| compound | symmetry | case | experiment | theory | theoretical electronic band gap [eV] |
|---|---|---|---|---|---|
| Ca6As2Cl3Br3 | P-4m2 | - | - | PBE0 | 3.26 |
| ordered Ge1.5Si1.5N4 | P-6 | (0001) plane strained biaxially by +1.5% | - | DFT-PBE | 2.64 |
| Sr2GeTiO6 | P-3m1 | constrained to the Sr2GeMnO6 lattice | - | HSE03 | 4.00 |
| sodium scandium bismuth antimonide Na2ScBiSb | P4/nmm | at 0.5 gigapascals | - | rVV10 | 0.00 |
| PbZnSSe | Pmm2 | - | - | DFT-PBE | 0.44 |
| cubic strontium tin oxide | Pm-3m | - | SrSnO3 (Pnma): band gap = 4.1 eV | DFT-PBEsol | 0.87 |
| wurtzite Si0.5Ge0.5 | P6_3mc | -2.4% uniaxial strain parallel to [0001] | Si0.5Ge0.5 (alloy, amorphous): optical gap = 1.43 eV (film, hydrogenated a-Si,Ge:H, about 50 at.% Ge, magnetron sputtered, Tauc plot) | HSE03 | 0.60 |
| lead metaantimonate | P-31m | at 4.5 gigapascals | PbSb2O6 (P-31m) at ambient pressure: band gap = 3.54 eV (powder, UV-vis diffuse reflectance) | HSE06@PBE | 2.99 |
| Y3InC | Pm-3m | -2.4% biaxial strain in the (110) plane | - | WC | 0.00 |
| Ag-Cu-Sn compound AgCu2Sn | P-6m2 | (0001) plane strained biaxially by +1.6% | - | DFT-r2SCAN | 0.00 |
| zirconium tungsten nitride Zr4W3N7 | C2/m | - | - | DFT-r2SCAN | 0.00 |
| indium gallium antimonide InGa2Sb3 | Cm | ordered, space group Cm, 50% unlike pairs | - | LAK | 0.33 |